{"compound": "Na₂Ca₂Bi₃", "space_group": "I2₁3, no. 199", "method": "r²SCAN", "volume [Å³ per atom]": 32}
{"compound": "Gd₂CdO₄", "space_group": "Fd3̄m, no. 227", "method": "r²SCAN", "volume [Å³ per atom]": 16}
{"compound": "Cs₂LuGaO₄", "space_group": "P1, no. 1", "method": "r2SCANh", "volume [Å³ per atom]": 22}
{"compound": "bismuth tantalate", "space_group": "P1̄, no. 2", "method": "r2SCAN+rVV10", "volume [Å³ per atom]": 13, "expt.": "BiTaO4 (Pnna): volume = 13.72 Å³/atom (diffraction)"}
{"compound": "ordered Nb₃Sn₀.₂₅Ge₀.₇₅", "space_group": "P1̄, no. 2", "method": "r²SCAN", "volume [Å³ per atom]": 18}
{"compound": "Sr₇Mn₄O₁₃", "space_group": "P2₁/c, no. 14", "method": "r2SCAN+U", "volume [Å³ per atom]": 14}
{"compound": "Y₄Al₂O", "space_group": "I4/mmm, no. 139", "method": "r²SCAN", "volume [Å³ per atom]": 24}
{"compound": "TiNbTe4", "space_group": "P2/m", "method": "r2SCAN+D4", "volume [Å³ per atom]": 28}
{"compound": "BaIr4Ge4", "space_group": "I4/m", "method": "r²SCAN", "volume [Å³ per atom]": 19}
{"compound": "Sm5YN4", "space_group": "R-3m", "method": "r²SCAN", "volume [Å³ per atom]": 20}
{"compound": "Ge₂Nb₂N₅", "space_group": "P3̄m1, no. 164", "method": "r²SCAN", "volume [Å³ per atom]": 12}
{"compound": "hafnium monosulfide", "space_group": "Fm3̄m, no. 225", "method": "r²SCAN", "volume [Å³ per atom]": 17}
{"compound": "Cu10Mn2S7", "space_group": "Cc", "method": "r²SCAN", "volume [Å³ per atom]": 16}
{"compound": "Ti₃Sn₁₁O₇", "space_group": "P2₁, no. 4", "method": "r²SCAN", "volume [Å³ per atom]": 23}
{"compound": "HfTaONSe2", "space_group": "P21", "method": "r2SCAN+rVV10", "volume [Å³ per atom]": 16}
{"compound": "AcC₂", "space_group": "I4/mmm, no. 139", "method": "r²SCAN", "volume [Å³ per atom]": 19}